Tl2Ti2O7 in C2/m by DD-RSH-CAM -> calculated band gap 4.06 eV
Sr2ScO3Cl in P4/nmm, uniaxially strained by +1.5% along [110] by DFT-r2SCAN (remark: without LO-TO splitting) -> ω_max(Γ) 663 cm-1
Zn5Al2S8 in I-4m2 by DFT-r2SCAN -> ΔE_f -1.08 eV per atom
ScGeSbTe4 in R3m by DFT (LDA) -> density of electronic states g(E) within roughly 0.2 eV on either side of the Fermi level 0.122 states/eV per atom, polycrystalline shear modulus in the Voigt-Reuss-Hill approximation 27.66 GPa, Young's modulus E in the Hill approximation 68.42 GPa, elastic stiffness constant C11 84.03 GPa, elastic stiffness constant C12 23.45 GPa, elastic stiffness constant C13 29.11 GPa
Ta4WCr in P4/mmm by PET-OMat-S (machine-learned potential) (remark: without LO-TO splitting) -> ω_max(Γ) 237 cm-1
Zr2Ru3IrSi3 in Amm2 by DFT-HSE06 (remark: doubtful: it includes the strain energy of another functional's geometry) -> ΔE_f -0.98 eV per atom
ZrNbSn in I4/mmm by MACE-MPA-0 (machine-learned potential) -> elastic stiffness constant C44 55.18 GPa, VRH Poisson's ratio 0.331
Zr5NbN6 in P-6m2 by DFT-r2SCAN -> ΔE_f -1.78 eV per atom
MgBiSe2Br in C2/m by DFT-PBEsol -> elastic Debye temperature θ_D 206.1 K
AuZn3 in P63/mmc by DFT-HSE06 -> average volume per atom 15.3 Å3/atom; vs lab value: AuZn3 (Pm-3n): volume = 15.43 Å³/atom (diffraction)
CuCo5 in P-62m by optB88-vdW -> average volume per atom 10.9 Å3/atom
4H-Ag, biaxially strained by +1% in the (0001) plane by optB88-vdW -> average volume per atom 17.8 Å3/atom; vs lab value: unstrained Ag (P63/mmc): volume = 18.04 Å³/atom (diffraction)
La2Pd2SnAs in P-6m2, 2 GPa by OFR2 -> average volume per atom 23.1 Å3/atom
FrKBr2 in R-3m by DFT-PBEsol -> calculated minimum vertical band gap 3.937 eV
Mg5O2Te3 in I-4m2 by DFT-r2SCAN (remark: doubtful: two programs disagree under PBEsol) -> birefringence (n_e − n_o) 0.067
BaSiN2 in I-42d, biaxially strained by +2.4% in the (110) plane by DFT-r2SCAN -> lowest zone-centre optic mode frequency (negative when imaginary) 44.57 cm-1, one-third of the trace of the high-frequency dielectric tensor 5.622, long-wavelength refractive index n_∞ averaged over polarisation directions 2.371
CaC2N2SeS in P-1 by HLE17 (remark: doubtful) -> hole effective mass (harmonic mean over directions) 4.360 m0
Zr3GeO8 in C2/m by DFT-r2SCAN (remark: without LO-TO splitting) -> ω_max(Γ) 788 cm-1
GaAl2P3 in P3m1, 0.5 GPa by DFT-r2SCAN -> a 3.858 Å, c 9.445 Å, D_calc 2.955 g cm⁻³, average nearest-neighbor distance 2.361 Å, minimum first-shell distance around Al 2.360 Å, longest Al–X distance (X = first-shell neighbor) 2.367 Å
YPt2Pd in Cmmm by PET-OMat-S (machine-learned potential) -> average volume per atom 17.5 Å3/atom
half-Heusler CuMgBi by optB88-vdW -> density of electronic states g(E) within roughly 0.2 eV on either side of the Fermi level 0.203 states/eV per atom, average electron speed at the Fermi level 7.827 10⁵ m/s
MgLu2SiO6 in I4/m by LAK -> calculated band gap 4.60 eV
Na3As-type Li3P, 6 GPa by DFT-r2SCAN (remark: doubtful) -> c 7.205 Å; vs lab value: Li3P (Na3As type, P63/mmc) at ambient pressure: a = 4.273, c = 7.594 Å
Mo3Ni in Pm-3n by PET-OMat-S (machine-learned potential) (remark: without LO-TO splitting) -> ω_max(Γ) 286 cm-1